Simulation summary

Ca2Ti2MnO8 (C2/m), +1% biaxial strain in the (001) plane by r2SCANh → max. atomic spin moment m_s 2.567 μ_B
Lu-Ni-Sn compound LuNiSn (Pnma) by PBE → max. atomic spin moment m_s 0.000 μ_B
MnFeGa2F10 (C2/m) by LDA → max. atomic spin moment m_s 4.650 μ_B
Cs4Cr2S5 (Cm) by r2SCAN → max. atomic spin moment m_s 2.575 μ_B
Y-Mn-Co compound YMn3Co (R-3m) by PBE → max. atomic spin moment m_s 3.850 μ_B
triphylite (FeLiO4P) by LAK → max. atomic spin moment m_s 3.677 μ_B [measured: ordered moment = 4.09 μB (olivine, orthorhombic, for Fe, quoted from earlier work)]
rubidium potassium nickel fluoride (Rb2KNiF5) (P4/mbm) by r2SCAN → max. atomic spin moment m_s 1.720 μ_B
manganese antimonide (MnSb) (P6_3/mmc), at 7.5 GPa by LDA (remark: doubtful) → max. atomic spin moment m_s 1.981 μ_B [measured: MnSb (NiAs type, P63/mmc) at ambient pressure: ordered moment = 3.3 μB (powder, for Mn, 293 K, magnetic form factor extrapolated to zero scattering vector, neutron diffraction)]